First-principles data

| compound | symmetry | system | method | calculated smallest direct gap [eV] | measured |
|---|---|---|---|---|---|
| high-temperature clinoenstatite (magnesium metasilicate) | C2/c, #15 | +1.5% biaxial strain in the (001) plane | HSE06@PBE | 6.436 | unstrained MgSiO3 (enstatite, Pbca): band gap = 8.8 eV (300 K, normal-incidence specular reflectance) |
| Hf3GeO8 | P2/m, #10 | at 3 GPa | mBJ | 4.209 | - |
| InYN2 | R-3m, #166 | on the lattice of ScInN2 | GW (G₀W₀@PBE) | 3.733 | - |
| VTi2AlO8 | I-4, #82 | on the lattice of AlHf2VO8 | DFT-r2SCAN | 1.638 | - |
| Tl3NbSe4 | I-43m | - | r²SCANh | 2.644 | - |
| alpha-quartz SiO2 | P3221 | - | DFT-HSE06 | 7.801 | SiO2 (P42/mnm): optical gap = 8.75 eV (single crystal, 290 K, optical absorption threshold) |
| ordered CuIn0.5Ga0.5O2 | P-3m1, #164 | - | revPBE | 0.872 | - |
| rutile (titanium dioxide) | - | -1.2% uniaxial strain along [001] | GW (G₀W₀@PBE) | 3.123 | unstrained TiO2 (rutile, P42/mnm): smallest direct gap = 3.2 eV |
| Mg2TiSiO6 | R3 | at 3 GPa | r²SCAN0 | 6.265 | - |
| HfSiO4 (hafnium silicate) | Ima2, #46 | - | DFT (LDA) | 4.486 | - |
| ordered Sn0.25Si0.75C | P3m1, #156 | +2.25% biaxial strain in the (0001) plane, other dimensions held | GFN1-xTB (tight binding) | 2.616 | - |
| ordered Mg0.75Cd0.125Zn0.125O | P2/m, #10 | +1% biaxial strain in the (010) plane | HSE06@PBE | 4.317 | - |